First-principles data

With optB88-vdW, we obtain for Fe2NiPb (F-43m) a ΔEf of 0.33 eV/atom.

Calculations on YGa2AlN4 (I-4) with r2SCAN yield a ΔEf of -1.03 eV/atom.

With RPA@r2SCAN, we obtain for NaAlPH (P63mc) a ΔEf of -0.63 eV/atom.

With r2SCAN, we obtain for Ba3Ga4O9 (R-3m) a ΔEf of -2.35 eV/atom.

With PET-OMAD-S (machine-learned potential), we obtain for BaCaC4N4S4 (C2) a ΔEf of -0.45 eV/atom.

Calculations on HfZr2Se3S3 (P1) with HSE06+D3(BJ) yield a ΔEf of -1.70 eV/atom.

Calculations on Cu3Ga3S3Te2Se (P31m) with rVV10 yield a ΔEf of -0.26 eV/atom.

With AM05, we obtain for PbHg2S3 (Cc) (remark: doubtful: it includes the strain energy of another functional's geometry) a ΔEf of -0.17 eV/atom.

With r2SCAN, we obtain for PtCd3 (C2/m) a ΔEf of -0.19 eV/atom.

With LDA, we obtain for MoInO4 (I41md) (remark: doubtful: it includes the strain energy of another functional's geometry) a ΔEf of -2.08 eV/atom.

With r2SCAN+SOC, we obtain for La2SH4 (R-3m) a ΔEf of -1.21 eV/atom.

With revTPSS, we obtain for Ag2InGaSe4 (I-4) (remark: doubtful: it includes the strain energy of another functional's geometry) a ΔEf of -0.35 eV/atom.

With MACE-MPA-0 (machine-learned potential), we obtain for ThOsH6 (R-3m) a ΔEf of -0.46 eV/atom.

With HSE06, we obtain for Mg6ZrTe8 (Fm-3m) (remark: doubtful: it includes the strain energy of another functional's geometry) a ΔEf of -0.96 eV/atom.

Calculations on BaHfAs2 (R-3m) with HSE06 (remark: doubtful: it includes the strain energy of another functional's geometry) yield a ΔEf of -1.24 eV/atom.

With LDA, we obtain for Pb2AlNbO6 (Pmm2) (remark: doubtful: it includes the strain energy of another functional's geometry) a ΔEf of -2.64 eV/atom.

With LDA, we obtain for NaBrF2 (P6_3/mmc) a ΔEf of -1.92 eV/atom.

Calculations on Zr2RuSi2 (P4/mbm) with LDA (remark: doubtful: it includes the strain energy of another functional's geometry) yield a ΔEf of -0.95 eV/atom.

Calculations on GaAl4As5 (Cm) with PET-MAD-S 1.6 (machine-learned potential) yield a ΔEf of -0.58 eV/atom.

With r2SCAN, we obtain for Zr2Co (I4/mcm) a ΔEf of -0.18 eV/atom. When it is measured, the formation enthalpy is -79.19 kJ/mol, or -0.2736 eV/atom (298 K, direct synthesis calorimetry).

Calculations on V3Si5Ge (C2) with r2SCAN yield a ΔEf of -0.39 eV/atom.

With PET-OMAD-S (machine-learned potential), we obtain for half-Heusler ZrIrAs a ΔEf of -0.88 eV/atom.

With PBEsol, we obtain for Mg3SnTe4 (R-3m) a ΔEf of -0.68 eV/atom.

With PBEsol+D3(BJ), we obtain for InGa4P2As3 (R3m) (remark: doubtful: it includes the strain energy of another functional's geometry) a ΔEf of -0.25 eV/atom.